DFT results

TPSS gives PtCu6In in P-6m2 (remark: doubtful: it includes the strain energy of another functional's geometry) a ΔE_f of -0.06 eV atom⁻¹.
LDA gives RhCo3P in Pm-3m (remark: doubtful: it includes the strain energy of another functional's geometry) a ΔE_f of 0.51 eV atom⁻¹.
PBEsol gives MgAu2Ga in Fm-3m a ΔE_f of -0.39 eV atom⁻¹.
PBEsol predicts that cubic CaVO₃ in Pm3̄m (remark: doubtful) has a ΔE_f of -2.82 eV atom⁻¹.
PBEsol predicts that SrAuTeF in P4/nmm has a ΔE_f of -1.84 eV atom⁻¹.
r²SCAN gives Ag₂GeS₃ in Cmc2₁ a ΔE_f of -0.30 eV atom⁻¹. Experimentally, it has a formation enthalpy of -198 kJ/mol (298 K, EMF).
r²SCAN+D3(BJ) gives BeCu₂GeS₄ in Aem2 (remark: doubtful: it includes the strain energy of another functional's geometry) a ΔE_f of -0.66 eV atom⁻¹.
LAK predicts that K₂BaMnV₂O₈ in P3̄m1 (remark: doubtful: it includes the strain energy of another functional's geometry) has a ΔE_f of -2.75 eV atom⁻¹.
rVV10 gives C₈H₆Te₂ in P2₁/c a ΔE_f of 0.15 eV atom⁻¹.
vdW-DF2 gives Sr₂Ni₂GeSi in P4mm (remark: doubtful: it includes the strain energy of another functional's geometry) a ΔE_f of -0.40 eV atom⁻¹.
AM05 gives YCu in Cmcm (remark: doubtful: it includes the strain energy of another functional's geometry) a ΔE_f of -0.21 eV atom⁻¹. When YCu (Pm-3m) is measured, the formation enthalpy is -39 kJ/mol.
PET-OMAD-S (machine-learned potential) predicts that CdAlPS in R3m has a ΔE_f of -0.62 eV atom⁻¹.